SevenNet-0 (machine-learned potential) run on BiCuO2 [Pma2, #28] finished: volume = 16.9 Å³/atom
OFR2 run on PuSb [P4/mmm] finished: volume = 25.8 Å³/atom; vs observed: PuSb (Fm-3m): volume 30.15 Å³/atom (diffraction)